First-principles data

## K2Pt in No. 225, (111)-oriented surface, 8.6 Å slab
HSE06 results
calculated direct band gap: 2.147 eV

## NaSO2Br in No. 11, (010)-oriented surface, 8.2 Å slab
HSE06 results
calculated direct band gap: 2.389 eV

## Bi3SbGa2Te9 in Cm
optB88-vdW results
calculated direct band gap: 0.500 eV

## Sr2GeO4 in Fddd, (010) surface, 10.4 Å film
HSE06 results
calculated direct band gap: 4.195 eV

## BiIn2Sb3Te9 in No. 8, 2D sheet, number of layers: 1
rVV10 results
calculated direct band gap: 0.360 eV

## BaCuBi in No. 187, (11-20)-oriented surface, 6.9 Å slab
HISS results
calculated direct band gap: 0.498 eV

## chalcopyrite AgGaS2 in No. 122, (110)-oriented surface, 16.0 Å slab
HSE06@PBE results
calculated direct band gap: 2.586 eV
experiment: bulk AgGaS2 (I-42d): band gap 2.56 eV

## Sb2S3 in P21/m
EV93 results
calculated direct band gap: 1.261 eV
experiment: Sb2S3 (Pnma): smallest direct gap 1.72 eV (single crystal, direct, optical absorption)

## GeI2 in No. 164
HSE06 results
calculated direct band gap: 2.626 eV

## CdInPSe in No. 160, (11-20)-oriented surface, 4.2 Å slab
HSE06 results
calculated direct band gap: 2.658 eV

## La2GaN3 in No. 15, (001)-oriented surface, 11.9 Å slab
PBEsol results
calculated direct band gap: 1.615 eV

## TaOI2 in C2/m, sheet, 2 layers
rVV10 results
calculated direct band gap: 0.973 eV

## ordered Ga0.6Al0.4As in No. 119, (100)-oriented surface, 6.0 Å slab
LDA results
calculated direct band gap: 0.652 eV
experiment: Ga0.6Al0.4As (alloy, F-43m): band gap 1.92 eV (film, 296 K, band-edge photoluminescence peak energy, composition by AES)

## K4HgP2 in No. 166
PBE0@PBE results
calculated direct band gap: 2.335 eV

## Bi2Sb2STe5 in P2/m, sheet, 1 layer
sX-LDA results
calculated direct band gap: 1.184 eV

## Sr2LuNbO6 in P21/c, (010) surface, 8.7 Å film
HSE06 results
calculated direct band gap: 4.470 eV

## KMnO4 in No. 62, (001)-oriented surface, 11.1 Å slab
LDA+U results
calculated direct band gap: 2.138 eV

## tetragonal scheelite BiVO4, (101)-oriented surface, 14.0 Å slab
HISS results
calculated direct band gap: 4.137 eV

## HfSnS4 in C2/c, sheet, 1 layer
HSE06+D3 results
calculated direct band gap: 2.169 eV
directionally averaged hole effective mass (harmonic mean): 0.483 m0

## PbSn5Te6 in No. 12, (010)-oriented surface, 20.1 Å slab
HSEsol results
calculated direct band gap: 0.392 eV

## CaZnSbH in No. 166, (11-20)-oriented surface, 10.8 Å slab
HSE06 results
calculated direct band gap: 1.667 eV

## wolframite-type MgMoO4, (110)-oriented surface, 7.2 Å slab
PBEsol results
calculated direct band gap: 3.003 eV
experiment: bulk MgMoO4 (C2/m): band gap 4.97 eV (single crystal, optical absorption edge)

## Pb2CdS3 in No. 44
HISS results
calculated direct band gap: 1.936 eV

## YScCSe in P63mc
HSE06 results
calculated direct band gap: 1.220 eV